LaSbAs in P6̄m2 / PBEsol (remark: without LO-TO splitting) / highest zone-center phonon frequency 122 cm-1
VPt₃ in Pm3̄m, ε = +3% along [001], all other strain components zero / HISS (remark: without LO-TO splitting) / highest zone-center phonon frequency 200 cm-1
KAu₂P₂ in I4/mmm / PET-MAD-S 1.6 (machine-learned potential) (remark: without LO-TO splitting) / highest zone-center phonon frequency 386 cm-1
Mg₂Pd₃Sb in P3̄m1, +2.4% (0001) biaxial strain / PET-MAD-S 1.6 (machine-learned potential) (remark: without LO-TO splitting) / highest zone-center phonon frequency 254 cm-1
Li₅HF₄ in R3̄m, under biaxial strain of +3% in the (0001) plane, other dimensions fixed / r2SCAN (remark: without LO-TO splitting) / highest zone-center phonon frequency 1076 cm-1
Sn₂PbSi in P3m1, in the Sn₂GeSi lattice / HSE06 (remark: without LO-TO splitting) / highest zone-center phonon frequency 485 cm-1
Ag₂ZnPbS₄ in I4̄ / PET-OMat-S (machine-learned potential) (remark: without LO-TO splitting) / highest zone-center phonon frequency 276 cm-1
Ta₂WIr in Fm3̄m / SevenNet-0 (machine-learned potential) (remark: without LO-TO splitting) / highest zone-center phonon frequency 96 cm-1
L21 ZrRu₂Sn / PBEsol (remark: without LO-TO splitting) / highest zone-center phonon frequency 213 cm-1
AgCuGa₂ in Pmm2 / PBEsol (remark: without LO-TO splitting) / highest zone-center phonon frequency 208 cm-1
Y₂CBr₂ in R3̄m, +3.6% shear deformation between [112̄0] and [0001] / r2SCAN+D3(BJ) (remark: without LO-TO splitting) / highest zone-center phonon frequency 516 cm-1
HfZrZnIn in I4/mmm / PET-MAD-S 1.6 (machine-learned potential) (remark: without LO-TO splitting) / highest zone-center phonon frequency 204 cm-1
CsLiHfBr₄Cl₂ in C2 / PET-MAD-S 1.6 (machine-learned potential) (remark: without LO-TO splitting) / highest zone-center phonon frequency 295 cm-1
Cs2K2Cd4AsP3 in Cm, at 0.5 GPa / PBEsol (remark: without LO-TO splitting) / highest zone-center phonon frequency 302 cm-1
Sc₃CoAl₃Si₂ in P6̄2m / MACE-MPA-0 (machine-learned potential) (remark: without LO-TO splitting) / highest zone-center phonon frequency 336 cm-1
IrO2 in P42/mnm, +2.25% shear strain between [100] and [001] / r2SCAN (remark: without LO-TO splitting) / highest zone-center phonon frequency 755 cm-1; vs experimental value: unstrained IrO2 (rutile, P42/mnm): highest zone-centre phonon 752 cm⁻¹ (A1g, highest of Raman-active modes only, Raman scattering)
NbVRuC in P6̄m2 / PBEsol (remark: without LO-TO splitting) / highest zone-center phonon frequency 674 cm-1
Sr3Ag2Sn2P4 in P-3m1 / PET-OMat-S (machine-learned potential) (remark: without LO-TO splitting) / highest zone-center phonon frequency 259 cm-1
PbGeTe4 in I422, +0.5% biaxial strain in the (001) plane / HSE06 (remark: without LO-TO splitting) / highest zone-center phonon frequency 184 cm-1
chalcopyrite CuAlTe₂, under biaxial strain of +3% in the (100) plane, other dimensions fixed / PBEsol (remark: without LO-TO splitting) / highest zone-center phonon frequency 294 cm-1
Cs₂CaMgP₂ in P4̄m2 / r2SCAN (remark: without LO-TO splitting) / highest zone-center phonon frequency 298 cm-1
AlB₄N₄P in R3m / PBEsol (remark: without LO-TO splitting) / highest zone-center phonon frequency 1120 cm-1
L10 CoPd / r2SCAN (remark: without LO-TO splitting) / highest zone-center phonon frequency 225 cm-1
TiRhAu in C2/c / PET-OMat-S (machine-learned potential) (remark: without LO-TO splitting) / highest zone-center phonon frequency 223 cm-1
Mg₂HgO₃ in R3̄m / r2SCAN (remark: without LO-TO splitting) / highest zone-center phonon frequency 707 cm-1
hexagonal perovskite BaNiO₃, under biaxial strain of +3% in the (0001) plane, other dimensions fixed / r2SCAN (remark: without LO-TO splitting) / highest zone-center phonon frequency 630 cm-1
La2PtAu in P4/mmm / HSE06 (remark: without LO-TO splitting) / highest zone-center phonon frequency 133 cm-1
SrLa₂S₂F₄ in I4/mmm / HISS (remark: without LO-TO splitting) / highest zone-center phonon frequency 388 cm-1
Sn3Ge2Si3 in P3m1 / r2SCAN (remark: without LO-TO splitting) / highest zone-center phonon frequency 371 cm-1
YGaAl₂N₄ in Pmm2, uniaxially strained by +3.6% along [010] / MACE-MPA-0+D3(BJ) (machine-learned potential) (remark: without LO-TO splitting) / highest zone-center phonon frequency 687 cm-1
cinnabar CdTe, under biaxial strain of +2.4% in the (101̄0) plane, other dimensions fixed / Stillinger-Weber (force field) (remark: without LO-TO splitting) / highest zone-center phonon frequency 137 cm-1; vs experimental value: unstrained CdTe (F-43m): highest zone-centre phonon 141 cm⁻¹ (Raman scattering)
Cd₃Hg₂S₄Te in Imm2, +1.5% (100) biaxial strain / PET-MAD-S 1.6 (machine-learned potential) (remark: without LO-TO splitting) / highest zone-center phonon frequency 262 cm-1